SSc2Se (space group No. 166) was studied in PET-OMat-S (machine-learned potential), where its elastic constant C44 equals 64.10 GPa, its Poisson's ratio (Hill average) equals 0.287, its longitudinal speed of sound in a polycrystal equals 5.756 km/s, its transverse speed of sound in a polycrystal equals 3.145 km/s and its elastic Debye temperature equals 389.8 K.

Within DFT (PBEsol), CoPd5 (space group P-62m) is found to have a lowest optical phonon at the zone centre (negative if imaginary) of 104.7 cm⁻¹.

Within HSE06 hybrid DFT, Ba2FeO6Sb (space group No. 225) (remark: not the ground state) is found to have a formation energy of -2.22 eV per atom.

Within rVV10, AuO4Sb (space group No. 15) is found to have a lowest optical phonon at the zone centre (negative if imaginary) of 85.07 cm⁻¹.

Within HSE06 hybrid DFT, AgH3Na (space group No. 139) (remark: without LO-TO splitting) is found to have a highest zone-center phonon frequency of 1371 cm⁻¹.

Within DFT (PBEsol), BiTl4 (space group No. 164) is found to have a density of states within about 0.2 eV of the Fermi level of 0.460 states/eV per atom.

In the lab, CuGaSe2 (I-42d) shows a volume of 21.76 Å³/atom (293 K, diffraction). Within PET-MAD-S 1.6 (machine-learned potential), CuGaSe2 (space group I-42m) is found to have a volume of 23.9 Å³ per atom.

F6In2Zr (space group No. 12) (-1% [100] uniaxial strain) was studied in DFT (PBEsol) (remark: without LO-TO splitting), where its highest zone-center phonon frequency equals 568 cm⁻¹.